Calculated properties

According to SevenNet-0 (machine-learned potential), NbMoAl6 (P4/mmm) (-3% uniaxial strain parallel to [001]) has a volume of 15 Å³/atom.
At the r2SCAN+D3(BJ) level, 6R-TaSe2 (-1% uniaxial strain parallel to [11-20]) shows a density of states within about 0.2 eV of the Fermi level of 0.595 states/eV per atom, an energy relative to the unstrained cell of 1.020 meV/atom and a uniaxial stress, positive in tension of -1.515 GPa.
At the PBEsol level, Ta2TiSiC4 (P3m1) shows an elastic constant C33 of 231.1 GPa, an elastic constant C44 of 57.96 GPa, a Poisson's ratio (Hill average) of 0.362, a longitudinal speed of sound in a polycrystal of 5.945 km/s, a transverse speed of sound in a polycrystal of 2.763 km/s and an elastic Debye temperature of 397.1 K.
At the HSE06 level, ordered Mg0.25Cd0.25Zn0.5Se0.5S0.5 (Cm) shows a calculated smallest direct gap of 2.461 eV, a hole mass (harmonic mean over directions) of 0.583 m_e, a shear modulus (Hill average) of 22.71 GPa, a Young's modulus (Hill average) of 60.42 GPa, a Poisson's ratio (Hill average) of 0.330 and a longitudinal speed of sound in a polycrystal of 4.564 km/s.
At the SevenNet-l3i5 (machine-learned potential) level, LaAuSi (P6_3mc) (remark: doubtful) shows a bulk modulus of 83 GPa.
According to HSE06, chalcopyrite CdSiAs2 (+1% uniaxial strain parallel to [001]) has a mean electron mass of 0.08 m_e.
At the LDA level, YPd2Bi (P4/mmm) (ordering with P4/mmm symmetry, 33% of pairs unlike) (remark: doubtful: it includes the strain energy of another functional's geometry) shows an energy relative to the Fm-3m order of 112.7 meV/atom.
At the CHGNet 0.3.0+D3(BJ) (machine-learned potential) level, HfZr2S5Te (P1) ((001) biaxial strain, ε = +2%) shows a volume of 24 Å³/atom.
At the MACE-MPA-0 (machine-learned potential) level, CV2 (Pbcn) (at 5 GPa) shows a volume of 11 Å³/atom. In the lab, CV2 (Pbcn) at ambient pressure shows a volume of 10.99 Å³/atom (diffraction).
At the r2SCAN+SOC level, Ta8Ru3Zn (P4/mmm) (pressurized to 8 GPa) shows a density of states within about 0.4 eV of the Fermi level of 0.687 states/eV per atom.
At the r2SCAN+rVV10 level, CoNi4Al5 (P3m1) (pressurized to 2 GPa) shows a volume of 12 Å³/atom.
At the rev-vdW-DF2 level, WMo2Se4Te2 (P3m1) (+3.6% uniaxial strain parallel to [11-20]) shows a hole mass (harmonic mean over directions) of 0.676 m_e, an energy relative to the unstrained cell of 12.10 meV/atom and a uniaxial stress, positive in tension of 4.593 GPa.
According to OFR2, ZrPtGe4 (P2/m) has a density of states within about 0.2 eV of the Fermi level of 0.509 states/eV per atom.
According to SCAN, Bi2Si3Se9 (P6_3/m) has a hole mass (harmonic mean over directions) of 0.802 m_e.
According to r2SCAN, PaAsSe (P4/nmm) (remark: doubtful) has a lowest optical phonon at the zone centre (negative if imaginary) of 59.40 cm⁻¹.
At the r2SCAN level, LaYSn2Sb2O12 (P31m) ((0001) biaxial strain, ε = +2.25%) (remark: doubtful) shows a hole mass (harmonic mean over directions) of 3.361 m_e and an energy relative to the unstrained cell of 12.05 meV/atom.
At the DD-RSH-CAM+SOC level, Rb3K2AgSb2 (R-3m) shows a calculated smallest direct gap of 1.749 eV.
According to HSE12, PdCu2Al3 (P4/mmm) ((001) biaxial strain, ε = -0.8%) has a calculated band gap of 0.0 eV.
According to vdW-DF-cx, L10 TiIr (-2.4% uniaxial strain parallel to [001]) (remark: doubtful) has an energy relative to the unstrained cell of 6.180 meV/atom.
At the PBEsol level, Pd2CuSn (Fm-3m) (pressurized to 4 GPa) shows a density of states within about 0.2 eV of the Fermi level of 0.374 states/eV per atom, a mean Fermi velocity of 9.311 10⁵ m/s and an enthalpy relative to the P4/mmm structure of -20.48 meV/atom.
At the r2SCAN level, Mo2GaC (R3m) shows an energy of formation of -0.2 eV/atom.
At the HSE06 level, Sc2Au (I4/mmm) (remark: doubtful: it includes the strain energy of another functional's geometry) shows an energy of formation of -0.5 eV/atom.
According to HSE06, Ag4AlSnSb2 (P-4m2) (on the lattice of Ag4InSnSb2) has a calculated band gap of 0.0 eV.
According to r2SCAN, PtCo3Ga4 (R3) has a volume of 13 Å³/atom.
At the LDA level, TiTa4Co5 (P4/mmm) shows a density of states within about 0.2 eV of the Fermi level of 0.973 states/eV per atom.
At the r2SCAN level, Ca2UCdO6 (Fm-3m) (remark: doubtful) shows a hole mass (harmonic mean over directions) of 1.113 m_e.
At the HSE06 level, Na3Mn2BiO6 (C2) shows a calculated smallest direct gap of 2.421 eV and a largest spin moment on one atom of 3.748 μB.
At the HSE06 level, Cd2PbSiP4 (I-42m) (fixed Cd2PbSiAs4 cell) shows a calculated band gap of 0.0 eV.
According to r2SCAN+rVV10, TaTi2SiC4 (P3m1) has a volume of 13 Å³/atom.
At the PBEsol level, Mg5ZnSe3Te3 (P3m1) ((11-20) biaxial strain, ε = +0.75%) shows a hole mass (harmonic mean over directions) of 0.385 m_e, an energy relative to the unstrained cell of 0.616 meV/atom and a mean in-plane stress, positive in tension of 0.481 GPa.
At the r2SCAN level, Ta3B4 (Immm) (-1.5% uniaxial strain along [001]) shows a lattice constant a of 3.142 Å, a lattice constant b of 3.306 Å, a lattice constant c of 13.81 Å, a density of 13.57 g/cm³, a mean distance to the nearest neighbour of 2.054 Å and a shortest distance from B to its first shell of neighbours of 1.773 Å. In experiments on Ta3B4 (Immm), a = 3.133 Å (on the paper's own axes). In experiments on unstrained Ta3B4 (Nb3B4 type, Immm), the density is 13.6 g/cm³ (X-ray).
According to r2SCAN, Ag2ZnO4 (Fd-3m) has a density of 6.618 g/cm³, a mean distance to the nearest neighbour of 2.034 Å, a lattice constant a of 8.848 Å and a mean distance from the Ag site to its 6 nearest neighbours of 2.178 Å.